* rhombohedral AlAsSZn(11-20) (R3m, No. 160), thickness t = 7.8 Å: HISS ionization potential (IP) 6.50 eV
* rhombohedral BiGeScTe4 (R3m, No. 160), free-standing 2D crystal, 1L: vdW-DF2 (remark: doubtful) ionization potential (IP) 5.88 eV
* Ge6Se8Sn, free-standing 2D crystal: DFT-LDA ionization potential (IP) 5.61 eV
* SrO2 (C2/c), (010) surface, 5.7 Å film: r2SCAN+rVV10 ionization potential (IP) 2.84 eV
* BaMgGe (P213), (110) surface, 15.3 Å film: r²SCAN ionization potential (IP) 2.47 eV
* K2NiO2, slab cut parallel to the (110) plane, thickness ≈ 11 Å, Mn substituted for the outermost Ni: r²SCAN ionization potential (IP) 3.17 eV
* RbAu3Si (R3m), (11-20) surface, 10.2 Å film: TASK ionization potential (IP) 3.31 eV
* orthorhombic K2PdS2(1 0 0) (Immm, No. 71), thickness t = 7.2 Å: GGA-PBEsol ionization potential (IP) 3.08 eV
* hexagonal MgO(11-20) (P63mc, No. 186), thickness t = 8.1 Å: revTPSS ionization potential (IP) 5.47 eV; vs experimental value: MgO (Fm-3m): ionisation energy = 6.7 eV (MIES)
* TaNbP2 (Pc), (010) surface, 14.1 Å film: HSE ionization potential (IP) 4.03 eV
* Ag2Cu2O6Te, slab cut parallel to the (010) plane, ~9 Å thick, indexed on the ordered crystal's axes, outermost Cu replaced by Zn: BEEF-vdW ionization potential (IP) 4.99 eV
* monoclinic CaClInO2(1 0 0) (C2/m, No. 12), thickness t = 21.6 Å: DFT-LDA ionization potential (IP) 6.57 eV
* tetragonal BaIn2Te4(1 0 1) (P4/nbm, No. 125), thickness t = 8.1 Å: DFT-LDA ionization potential (IP) 5.29 eV
* LiCaAs (P4/nmm), (100) surface, 10.5 Å film: DFT-LDA (remark: doubtful: the cell, or its vacuum, may be too small for this result) ionization potential (IP) 3.14 eV
* LuBiO4 (P2/c), (010) surface, 10.8 Å film: HISS (remark: doubtful: the cells may differ in a second way, such as a distortion that only some of them made, so their differences needn't come from the stated change) ionization potential (IP) 8.84 eV
* monoclinic Cd2Mg2S3Se(0 1 0) (Cm, No. 8), thickness t = 10.3 Å: sX-LDA ionization potential (IP) 6.70 eV
* Rb2CaZn2S4 (C2/m), (010) surface, 4.0 Å film: HSE ionization potential (IP) 5.09 eV
* SrTcO3 (C2/m), (110) surface, 10.4 Å film: MGGAC ionization potential (IP) 3.94 eV
* tetragonal Ca3Se4Sn(1 1 0) (P4/mmm, No. 123), thickness t = 5.9 Å: DFT-LDA ionization potential (IP) 4.43 eV
* hexagonal LuO6ScY2(11-20) (P-6m2, No. 187), thickness t = 7.2 Å: GGA-PBEsol ionization potential (IP) 4.67 eV
* rhombohedral CdMgSTe(11-20) (R3m, No. 160), thickness t = 10.8 Å: AM05 ionization potential (IP) 5.16 eV
* Br3CaIn, slab cut parallel to the (010) plane, thickness ≈ 14 Å, Ag substituted for the outermost In: r²SCAN ionization potential (IP) 6.34 eV
* tetragonal SeTeZn2(1 1 0) (I-42d, No. 122), thickness t = 6.2 Å: N12-SX ionization potential (IP) 5.78 eV
* ceria (CeO2) (Fm-3m, No. 225), (1 1 1) face, thickness t = 15.6 Å: HSE ionization potential (IP) 7.25 eV; vs experimental value: CeO2 (Fm-3m): ionisation energy = 7.7 eV (film, (111) face, photoelectron spectroscopy)
* trigonal Pb2SSnTe2(11-20) (P-3m1, No. 164), thickness t = 8.8 Å: revTPSS ionization potential (IP) 4.43 eV
* ClOSc, point defect Br_Cl in a sheet, substituted fraction x = 1/8: HSE ionization potential (IP) 8.77 eV
* CuScSe2, slab cut parallel to the (110) plane, with a thickness of about 11 Å, orientation given in the ordered crystal's own axes: DFT-LDA ionization potential (IP) 5.36 eV
* InGa2Al3P6 (C2), (100) surface, 17.6 Å film: MS-PBEl ionization potential (IP) 5.65 eV
* rhombohedral GdKS2(11-20) (R-3m, No. 166), thickness t = 4.0 Å: HSE ionization potential (IP) 5.72 eV
* orthorhombic CdO2Zn(1 1 0) (Cmc21, No. 36), thickness t = 9.1 Å: GGA-PBEsol (remark: doubtful: the cells may differ in a second way, such as a distortion that only some of them made, so their differences needn't come from the stated change) ionization potential (IP) 5.74 eV
* tetragonal LaO4V(0 0 1) (I41/a, No. 88), thickness t = 11.9 Å: mTASK ionization potential (IP) 6.93 eV
* orthorhombic STeW (Pmma, No. 51), free-standing 2D crystal, 2 ML: HSE06+D3 ionization potential (IP) 5.24 eV